{"compound": "BaTiO3", "space_group": "Amm2", "system": "+2% biaxial strain in the (010) plane", "method": "PBEsol", "lowest zone-center optical phonon frequency (negative if imaginary) [cm-1]": -193.4, "average high-frequency dielectric constant": 5.838, "mean long-wavelength refractive index": 2.416, "observed": "unstrained BaTiO3 (orthorhombic, Amm2): refractive index = 2.395 (at 589 nm, least principal value); unstrained BaTiO3 (tetragonal perovskite, P4mm): electronic permittivity = 5.3 (single crystal, ellipsometry)"}